PBE predicts that C₂CrNb (space group P4/mmm, no. 123) has an average volume per atom of 10.3 Å3/atom. MACE-MPA-0+D3(BJ) (machine-learned potential) gives BaHfO₆Sc₂ (space group R32, no. 155) an average volume per atom of 13.2 Å3/atom. PET-OMAD-S+D3(BJ) (machine-learned potential) gives Ag₂BaS₂ (space group P3̄m1, no. 164) an average volume per atom of 21.9 Å3/atom. In experiments on it, the volume is 23.97 Å³/atom (diffraction). MACE-MPA-0+D3(BJ) (machine-learned potential) gives MnSe (space group Cmc2₁, no. 36) (ε_[010] = -1%, uniaxial) an average volume per atom of 25.3 Å3/atom. In the lab, unstrained MnSe (P63mc) shows a volume of 24.70 Å³/atom (diffraction). LDA predicts that Ag₂AuIn₃ (space group Amm2, no. 38) (ε_[100] = +2%, uniaxial) has an average volume per atom of 19.4 Å3/atom. WC gives CuLi₂Sb (space group F4̄3m, no. 216) (+2% equibiaxial strain in (001)) an average volume per atom of 15.9 Å3/atom. SevenNet-l3i5 (machine-learned potential) predicts that BiCa₂O₆Ta (space group I4/m, no. 87) has an average volume per atom of 14.4 Å3/atom. r2SCAN predicts that AsSe₃Tl₃ (space group R3m, no. 160) has an average volume per atom of 30.1 Å3/atom. Experiment gives it a volume of 28.50 Å³/atom (diffraction). PET-OMat-S (machine-learned potential) gives Ta2VN3 (space group P-6) an average volume per atom of 10.8 Å3/atom. LAK gives Ge2SiC (space group P-4m2) an average volume per atom of 16.9 Å3/atom. SCAN predicts that rock-salt CrN (space group Fm-3m) (remark: not the ground state; doubtful) has an average volume per atom of 9.2 Å3/atom. In the lab, it shows a volume of 8.92 Å³/atom (diffraction). rev-vdW-DF2 predicts that HfPtS₂Se₂ (space group P3̄m1, no. 164) has an average volume per atom of 21.8 Å3/atom. PBEsol gives Pb2SnTiO6 (space group Amm2) an average volume per atom of 13.1 Å3/atom. LDA predicts that CuTi (space group P6̄m2, no. 187) has an average volume per atom of 13.2 Å3/atom. Experimentally, CuTi (P4/mmm) has a volume of 14.08 Å³/atom (diffraction). PBEsol gives tetragonal O₃RuSr (space group I4/mcm, no. 140) (-1.5% equibiaxial strain in (001)) an average volume per atom of 11.7 Å3/atom. As measured, unstrained O3RuSr (Pnma) has a volume of 12.08 Å³/atom (diffraction). SevenNet-0 (machine-learned potential) predicts that Al₅CuMoTa (space group P4/mmm, no. 123) has an average volume per atom of 15.3 Å3/atom.